With MACE-MPA-0 (machine-learned potential), we obtain for rhombohedral cuprous aluminate in R3m an atomic volume of 11.6 Å³ per atom. In the lab, CuAlO2 (R-3m) shows a volume of 10.04 Å³/atom (diffraction). With DFT (PBE), we obtain for hexagonal Y₅Si₃B in P6₃/mcm a lowest ω_opt(Γ) (< 0 if imaginary) of -34.16 cm⁻¹. Calculations on TaNbS4 in P-6m2 with PBE+D3(BJ) yield an E_form of -1.16 eV/atom. Calculations on monoclinic ordered Ge₀.₂₅Si₀.₇₅O₂ in C2/m (+1% biaxial strain in the (010) plane) with DFT (r2SCAN) yield a calculated electronic band gap of 4.70 eV. Calculations on PtAgCu2 in R-3m (+0.8% uniaxial strain along [0001]) with vdW-DF-C09 yield a mean density of states in a window of roughly ±0.2 eV centred on E_F of 0.366 states/eV per atom. With rev-vdW-DF2, we obtain for tetragonal ordered Ga₀.₇₅Al₀.₂₅As in I4̄2m (+3% uniaxial strain along [100], other dimensions held) an electron effective mass m* of 0.03 m₀. Calculations on orthorhombic RbSrVO₄ in P2₁2₁2₁ with PBE+U yield a largest local magnetic moment (spin contribution) of 0.000 μB. With DFT (PBEsol), we obtain for B2 ScPt in Pm-3m an atomic volume of 17.4 Å³ per atom. Measurements on ScPt (Pm-3m) find a volume of 17.48 Å³/atom (diffraction). Calculations on monoclinic Hg₃S₂Se in Cm with MACE-MPA-0 (machine-learned potential) yield an atomic volume of 28.4 Å³ per atom. Calculations on L12 MnPt3 in Pm-3m (spins alternating (001) planes) with optB88-vdW yield a magnetization M of 0.00 μB per atom. In experiments on MnPt3 (Cu3Au type, Pm-3m), the saturation moment per atom is 1.01 μB (0 K, ordered state). Calculations on trigonal BaAlSiH in P3m1 with optB88-vdW yield an atomic volume of 21.3 Å³ per atom. With DFT (PBE), we obtain for NiAs-type RhBi in P6₃/mmc (remark: without LO-TO splitting) a highest Γ-point phonon frequency of 189 cm⁻¹. Calculations on InGa2As3 in C2221 with DFT (PBE) (remark: doubtful: it includes the strain energy of another functional's geometry) yield an E_form of -0.29 eV/atom. Calculations on tetragonal Ba₂TiSnO₆ in P4/mmm (on the lattice of Pb2TiSnO6) with DFT (PBEsol) yield a lowest ω_opt(Γ) (< 0 if imaginary) of -164.4 cm⁻¹ and a ⟨ε_∞⟩ of 5.457. Calculations on monoclinic YSc₂N₃ in C2/m with DFT (r2SCAN) yield a hole conductivity effective mass (directional harmonic mean) of 0.361 m₀. Calculations on monoclinic ordered Hf₀.₅Ti₀.₅N in C2/m with DFT (r2SCAN) yield an a-axis length of 10.29 angstrom, a lattice constant b of 3.106 angstrom, a cell parameter along the c axis of 5.412 angstrom, a density ρ of 9.922 g cm⁻³, a ⟨d_NN⟩ of 2.152 angstrom and an angle β between the conventional lattice vectors a and c of 99.97 deg.